First-principles data

Within PBE+D3(BJ), a two-dimensional structure of Ti2Cl3Br3 (Cm, #8) (layer count 2) is found to have a magnetic moment of 0.25 μ_B/atom.
Ag3NbTe2S2 (Cmm2, #35) was studied in PET-OMAD-S (machine-learned potential), where its elastic Debye temperature θD equals 168.6 K.
Experimentally, BaFeO3 (Pm-3m) has a saturation moment per atom of 0.7 μB (cubic perovskite, powder, in a saturating field, magnetisation). Within DFT (PBEsol), BaFeO3 (Pm-3m, #221) is found to have a magnetic moment of 0.72 μ_B/atom.
Within DFT (LDA), GeSb2S2Te2 (R3m, #160) is found to have a volume per atom of 25.3 Å^3/atom.
In the lab, bulk AgO4I (I41/a) shows a band gap of 1.69 eV (direct). The (100) surface of AgO4I (I-42m) (10.4 Å film) was studied in hybrid DFT (HSE06), where its computed electronic band gap equals 1.77 eV.
Measurements on bulk Bi2Te2S (R-3m) find a band gap of 0.22 eV (polycrystal, from the Seebeck coefficient against temperature). Within HSE06@PBE, a two-dimensional structure of Bi2Te2S (R-3m, #166) (1 ML) is found to have a computed min. direct gap of 1.815 eV.
A two-dimensional structure of HfTiS2Se2 (Pm, #6) (1 ML) was studied in DFT (LDA) (remark: doubtful), where its electron work function equals 5.58 eV.
Hf2TiCN2 (P-3m1, #164) was studied in DFT (PBE), where its unit-cell edge length a equals 3.185 Å, its unit-cell edge length c equals 7.725 Å, its density equals 10.88 g cm⁻³, its nearest-neighbor distance averaged over all atoms equals 2.233 Å and its minimum interatomic distance equals 2.195 Å.
Within DFT (PBEsol), the (11-20) facet of InGaMgO4 (R3m, #160) (slab thickness = 8.4 Å) is found to have a VBM depth below vacuum of 6.03 eV.
Within DFT (PBEsol), Bi substituting for Ge (site 2 of 2) in SnGeSiN4 (Pm) (1 in 4) is found to have a unit-cell edge length a of 8.286 Å, a length of lattice vector b of 3.155 Å, a unit-cell edge length c of 8.097 Å, an average distance from the dopant site to its 4 nearest neighbors of 2.217 Å and a per-atom volume change ΔV/V0 of 4.857 %.
Within DFT (r2SCAN), a neutral Hf vacancy (3-fold site) in Hf2Mo2C3 (R3m) (28-atom cell) is found to have a density of states within about 0.4 eV of the Fermi energy of 0.442 states/eV per atom.
Within DFT (PBEsol), the (10-10) surface of Pt2Si (P-62m) (22.5 Å film) is found to have a density of states within about 0.2 eV of the Fermi energy of 0.233 states/eV per atom.